{"compound": "BaSb2O6", "space_group": "No. 162", "system": "-3.6% (11-20) biaxial strain, out-of-plane dimension fixed", "method": "HSE06@PBE", "computed band gap [eV]": 5.03}
{"compound": "ordered In0.2Ga0.2Al0.6P", "space_group": "No. 44", "method": "PBE+D4", "computed band gap [eV]": 1.43}
{"compound": "LiGaAsCl", "space_group": "No. 24", "system": "biaxially strained by -1% in the (010) plane", "method": "HSE06@PBE", "computed band gap [eV]": 1.89}
{"compound": "CoNiAl2", "space_group": "P21", "method": "PBEsol", "computed band gap [eV]": 0.00}
{"compound": "6R-CaSi2", "measured": "band gap 0 eV (6-layer polytype, metallic, no gap)", "method": "rVV10", "computed band gap [eV]": 0.00}
{"compound": "Ge2Bi2Se5", "space_group": "No. 164", "method": "r2SCAN", "computed band gap [eV]": 0.61}
{"compound": "Ba2MgCl4I2", "space_group": "I4/mmm", "system": "at 1 GPa", "method": "HSE06@PBE", "computed band gap [eV]": 4.55}
{"compound": "AgHg2InSe4", "space_group": "No. 8", "method": "r2SCAN", "computed band gap [eV]": 0.00}
{"compound": "rock-salt CaO", "measured": "band gap 7.0 eV", "method": "HSE06", "computed band gap [eV]": 5.25}
{"compound": "Pt3S2Se4", "space_group": "No. 164", "method": "rev-vdW-DF2", "computed band gap [eV]": 0.00}
{"compound": "Sc2F3Br3", "space_group": "No. 146", "method": "vdW-DF-cx", "computed band gap [eV]": 2.98}
{"compound": "RuO2", "space_group": "No. 136", "system": "biaxially strained by +2.4% in the (001) plane", "measured": "unstrained RuO2 (rutile, P42/mnm): band gap 0 eV (metallic, no gap)", "method": "PBE", "computed band gap [eV]": 0.00}